DFT results

With r2SCAN meta-GGA, we obtain for Zr6ZnBi2 in P-62m a density of states within about 0.2 eV of the Fermi energy of 0.508 states/eV per atom, a Voigt–Reuss–Hill shear modulus of 58.61 GPa, an aggregate Young's modulus Y (VRH) of 148.8 GPa, a C11 of 191.2 GPa, a C12 of 77.45 GPa and a C13 of 72.33 GPa.
With rev-vdW-DF2, we obtain for GaGeTe3 in P-31m a density of states within about 0.2 eV of the Fermi energy of 0.233 states/eV per atom.
Calculations on potassium gold fluoride (KAuF4) in P4/mmm with HSE06 hybrid DFT (remark: doubtful: it includes the strain energy of another functional's geometry) yield an enthalpy of formation of -1.53 eV per atom.
Calculations on VSSe in Cm (magnetic moments reversed on every other (010) plane) with MS0 (remark: doubtful: it includes the strain energy of another functional's geometry) yield a ΔE with respect to the FM-initialized state of 105.8 meV per V atom.
Experiment gives unstrained CoGa (Pm-3m) a volume of 11.98 Å³/atom (diffraction). With r2SCAN-L, we obtain for CsCl-type CoGa (uniaxial strain ε = +1.2% along [001]) a volume of 11.6 Å^3/atom.
Calculations on barium cobalt platinum nitride (Ba2CoPtN) in P4/mmm with HSEsol (remark: not the ground state; doubtful) yield a volume of 21.7 Å^3/atom.
Calculations on cobalt gallium germanide (Co2Ga2Ge) in P-3m1 with PBEsol+DMFT yield a maximum dynamically screened moment of a d shell in the paramagnetic state of 0.139 μB, a maximum equal-time d-shell moment of 1.362 μB and a mass enhancement m*/m of 1.341.
With PBEsol+SOC, we obtain for UNi5Al2 intermetallic in I4/mmm a density of states within about 0.2 eV of the Fermi energy of 1.160 states/eV per atom, a largest atomic spin magnetic moment of 0.832 μB and a largest single-atom μ_orb (magnitude) of 1.378 μB.